Calculated properties

Compound  Space group  Case  expt.  Theory  Result
stishovite (SiO₂)  -  (001) surface plane, 8.1 Å film  bulk SiO2 (P42/mnm): optical gap 8.75 eV (single crystal, 290 K, optical absorption threshold)  HSE06@PBE  calculated band gap 4.44 eV
Mn₃Fe₄  R-3m, No. 166  -  -  PBEsol  near-Fermi-level density of states (DOS, window half-width ≈ 0.4 eV) 1.251 states/eV per atom; near-EF spin polarization 41.48 %; largest local magnetic moment (spin contribution) 1.977 μ_B